First-principles data

crystal & symmetry & system & functional & remark & result & measured \\
\hline
antifluorite Na2Te & - & - & r2SCAN+rVV10 & - & atomic volume 31.6 Å³/atom & volume 32.60 Å³/atom (diffraction) \\
Fe2Pd5Au2 & C2/m, monoclinic & - & DFT (r2SCAN) & - & largest local moment 3.41 μ_B; Js 0.68 T; absolute DOS spin polarization at EF 42 %; min(E_non-FM) − EFM 7.2 meV per magnetic atom & - \\
CsCu15Sn16 & P-3m1, trigonal & - & r2SCAN+rVV10 & - & net spin moment 0.00 μB per atom & - \\
KLaNb4O12 & Pmc21 & - & DFT (r2SCAN) & - & net spin moment 0.00 μB per atom & - \\
Ti3O3N & Pm-3m, cubic & (1 0 0) face & r2SCAN+rVV10 & - & γ_surf 1.52 J m⁻² & - \\
La2Gd2Si2O7S3 & I41/amd, tetragonal & - & PBEsol ΔSCF, scaled to measurement & - & estimated E_abs (Ce³⁺, lowest 4f→5d) 3.50 eV & - \\
TlAuS2 & P4/mbm, tetragonal & - & DFT (r2SCAN) & - & atomic volume 25.2 Å³/atom & - \\
YRhO3 & Pnma & (130) surface & DFT (r2SCAN) & may be polar & γ_surf 1.96 J m⁻² & - \\
W6Al2C5 & P63/mmc, hexagonal & - & DFT (r2SCAN) & - & bulk elastic modulus 287 GPa & - \\
Ta2C & P63/mmc, hexagonal & (21-30) face & DFT (r2SCAN) & - & vacuum work function 4.08 eV & - \\
Ba2RhPd & R-3m, rhombohedral & - & DFT (r2SCAN) & - & calculated energy gap 0.00 eV & - \\
BaGdO2 & R-3m, rhombohedral & (11-26) face & DFT (r2SCAN) & - & vacuum work function 2.44 eV & - \\